First-principles data

Experimentally, unstrained AlSb (zincblende, F-43m) has a smallest direct gap of 2.3 eV (0 K, at zone centre). With GGA-PBE, we obtain for AlSb (lattice fixed to that of GaSb) a calculated smallest direct gap of 1.319 eV.
Calculations on BaSrOTe in P4/mmm, #123 with MACE-MPA-0+D3(BJ) (machine-learned potential) yield a formation energy of -1.83 eV per atom.
In the lab, CaTiO3 (Pnma) shows a band gap of 3.4 eV. With GLLB-SC, we obtain for cubic perovskite CaTiO3 a calculated band gap of 4.07 eV.
Calculations on CsLiTa2O6 in Pmm2, #25 with r²SCAN+rVV10 (remark: doubtful: it includes the strain energy of another functional's geometry) yield a formation energy of -2.83 eV per atom.
Calculations on KCoZn3F9 in Cc, #9 with r²SCAN yield a calculated gap between filled and empty bands at the mesh's k-points, which can be wider than the band gap (0 if under 0.1 eV) of 1.81 eV.
Experimentally, unstrained CdGa2Se4 (I-4) has a volume of 25.28 Å³/atom (diffraction). Calculations on defect chalcopyrite CdGa2Se4 (-1% biaxial strain parallel to (001)) with r²SCAN yield a volume of 25.9 Å³ per atom.
Calculations on Al2PAs in P-4m2, #115 (lattice fixed to that of Ga2PAs) with rSCAN yield a calculated smallest direct gap of 1.772 eV.
With GGA-PBE, we obtain for an atomically thin sheet of MoSnSSe3 a mean distance to the nearest neighbour of 2.530 Å, a height between the outermost atoms of 3.138 Å, a lattice constant a of 3.574 Å, a lattice constant b of 6.823 Å and a mean distance from the Mo site to its 6 nearest neighbours of 2.531 Å.
With TPSS, we obtain for Hf2MoWSi8 in C222, #21 (lattice fixed to that of Ti2MoWSi8) a density of states within about 0.4 eV of the Fermi level of 0.294 states/eV per atom.
Calculations on HfNiGe2 in Pmn2_1, #31 with GGA-PBEsol yield a volume of 15.6 Å³ per atom.
With r²SCAN, we obtain for Ti2Si3C5 in P3m1 (at 2 GPa) a change in volume of -0.993 %.
Calculations on Hf2CoNi2Si4 in Imm2, #44 (5 GPa) with SCAN yield a volume of 14.5 Å³ per atom.
With PET-OMat-S (machine-learned potential), we obtain for Cu2InGaO4 in P-3m1, #164 (+0.8% biaxial strain parallel to (10-10)) an energy relative to the unstrained cell of 1.322 meV/atom and a mean in-plane stress, positive in tension of 2.073 GPa.
In experiments on InS (orthorhombic, Pnnm), the band gap is 1.9 eV. With r²SCAN+rVV10, we obtain for InS in P-6m2, #187 a calculated band gap of 1.15 eV.
When unstrained AlN (P63mc) is measured, the volume is 10.43 Å³/atom (diffraction). Calculations on zinc-blende AlN (-0.8% biaxial strain parallel to (001)) with MEAM (force field) yield a volume of 10.4 Å³ per atom.
With GGA-PBEsol, we obtain for NbWCN in Pmma, #51 a density of states within about 0.2 eV of the Fermi level of 0.243 states/eV per atom.
In experiments on Fe (γ (fcc), Fm-3m), the ordered moment is 0.7 μB (for Fe, approximate, metastable γ-Fe at low temperature). With GGA-PBEsol, we obtain for Fe in I4/mmm, #139 a density of states within about 0.4 eV of the Fermi level of 1.286 states/eV per atom and a largest spin moment on one atom of 1.366 μB.
Calculations on Ge3Si in P6_3mc, #186 with RPBE yield a formation energy of 0.03 eV per atom.
Calculations on Sr2FeOsO6 in P4/mmm, #123 with GGA-PBE yield a lattice constant a of 5.677 Å, a lattice constant c of 3.854 Å, a density of 6.915 g/cm³ and a mean distance to the nearest neighbour of 2.120 Å.
Calculations on spinel CdY2Se4 with GGA-PBEsol yield an electron effective mass of 0.14 electron masses.
Calculations on LaLuO3 in P3m1 (-0.8% uniaxial strain along [0001]) with PBE+D3(BJ) yield an energy relative to the unstrained cell of 0.323 meV/atom and a uniaxial stress, positive in tension of -0.895 GPa.
With GGA-PBEsol, we obtain for a sheet of GeTaVS6 (+6% uniaxial strain in its plane, at right angles to a shortest lattice vector, other dimensions held) an electron affinity of 5.53 eV.
With HSE06, we obtain for CdCu3SnSiO8 in R3m, #160 (-3% biaxial strain in (0001), no Poisson relaxation) a calculated band gap of 3.16 eV.
Calculations on SnSi2Ge3 in P3m1, #156 (+1% biaxial strain parallel to (0001)) with PET-OMAD-S (machine-learned potential) yield an energy relative to the unstrained cell of 1.896 meV/atom and a mean in-plane stress, positive in tension of 1.281 GPa.